Simulation summary

DFT (PBE) run on ordered Mg0.75Zn0.25O (Pm-3m, #221) finished: formation energy = -2.37 eV per atom
SevenNet-l3i5 (machine-learned potential) run on TiGe2O6 (C2) finished: formation energy = -2.09 eV per atom
DFT-LDA run on PbAs2S4 (Pnma, #62), at 2 GPa finished: hole effective mass (harmonic mean over directions) = 0.692 m0
SevenNet-0+D3(BJ) (machine-learned potential) run on MgSnO2 (P4mm, #99) finished: cell volume per atom = 16.1 Å^3/atom
DFT (PBEsol) run on ordered Na0.8Li0.2F (R-3m, #166) finished: calculated minimum direct energy gap = 6.343 eV
DFT (PBEsol) run on TiW2NbC4 (Pmm2), at 5 GPa finished: cell volume per atom = 10.4 Å^3/atom
PBE+SOC run on TiLi2Al (Fm-3m) finished: calculated E_g = 0.00 eV
PBE0 run on ordered Cd0.5Zn0.5Te (P3m1, #156) finished: calculated E_g = 2.12 eV
r²SCAN+D3(BJ)-ATM run on GaSnAs2 (R-3m), at 7.5 GPa finished: density of electronic states g(E) within roughly 0.2 eV on either side of the Fermi level = 0.298 states/eV per atom
DFT (PBE) run on Li4H3O3Br (P21/m, #11) finished: cell volume per atom = 12.4 Å^3/atom [measured: volume 12.19 Å³/atom (diffraction)]
CHGNet 0.3.0 (machine-learned potential) run on MgFBr (P63/mmc, #194), +2.4% uniaxial strain along [1-100] finished: E(ε) − E(0) = 0.331 meV per atom, σ_uniaxial (tensile > 0) = 0.186 GPa
HSE06@PBE run on ordered PbHgSe0.5Te1.5 (Cm, #8) finished: calculated E_g = 1.18 eV
HSE06@PBE run on InAl2SbAs2 (Imm2, #44) finished: calculated minimum direct energy gap = 1.082 eV
DFT (PBE) run on BaCaNb2O6 (P4/mmm) finished: cell volume per atom = 13.5 Å^3/atom
HSE06@PBE run on InGaS3 (R-3, #148), +1.5% uniaxial strain along [0001], other dimensions held (remark: doubtful: the step to a band edge, which was taken from another method's bands, may not hold here) finished: calculated E_g = 0.94 eV [measured: unstrained InGaS3 (P61): band gap 2.73 eV (imaging spectroscopic ellipsometry)]
PBE+U run on Tl2VO2F (C2/m, #12) finished: magnetization M = 0.00 Bohr magnetons per atom
MACE-MPA-0 (machine-learned potential) run on InBO3 (Pmmn, #59) (remark: without LO-TO splitting) finished: ω_max(Γ) = 1482 cm⁻¹
DFT (PBEsol) run on ordered InTe0.25Se0.25S0.5, nanosheet, +2% uniaxial strain in its plane, at right angles to a shortest lattice vector (remark: doubtful) finished: VBM depth below vacuum = 5.81 eV
DFT-LDA run on HfWO5 (I4mm, #107) finished: cell volume per atom = 18.8 Å^3/atom
PET-OMat-S (machine-learned potential) run on HfZr2N3 (P-3m1) finished: formation energy = -1.77 eV per atom
RPBE+D3 run on 2H-GaAs finished: elastic modulus C33 = 150.6 GPa, elastic modulus C44 = 32.16 GPa
DFT (PBEsol) run on rock-salt TiN, -2% biaxial strain in the (110) plane finished: cell volume per atom = 9.0 Å^3/atom [measured: unstrained TiN (Fm-3m): volume 9.49 Å³/atom (diffraction)]
revPBE run on WAg (Cmmm, #65) finished: density of electronic states g(E) within roughly 0.2 eV on either side of the Fermi level = 0.665 states/eV per atom, average Fermi velocity = 5.797 10⁵ m/s
DFT (PBEsol) run on Co9S8 (Fm-3m, #225), -3% uniaxial strain along [001], other dimensions held finished: density of electronic states g(E) within roughly 0.4 eV on either side of the Fermi level = 0.375 states/eV per atom, E(ε) − E(0) = 11.34 meV per atom, σ_uniaxial (tensile > 0) = -9.396 GPa